DFT results

According to GGA-PBEsol, CuAu-ordered Ga0.5Al0.5N (+3% biaxial strain in the (110) plane) has a min. optical phonon freq. at Γ (imag. as negative) of 244.1 cm-1, a ⟨ε∞⟩ of 5.300 and a directionally averaged long-wavelength refractive index of 2.302. In the lab, Ga0.5Al0.5N (alloy, P63mc) shows an electronic permittivity of 4.4 (film, in the basal plane, infrared ellipsometry).
According to MACE-MPA-0 (machine-learned potential), CsKZnSe2 (P-4m2) has a min. optical phonon freq. at Γ (imag. as negative) of -55.75 cm-1.
According to GGA-PBEsol, a 2D sheet of GeBi2S2Te2 has a min. optical phonon freq. at Γ (imag. as negative) of 37.09 cm-1.
At the Stillinger-Weber (force field) level, ordered HgS0.5Se0.5 (P3m1) shows a min. optical phonon freq. at Γ (imag. as negative) of 23.90 cm-1.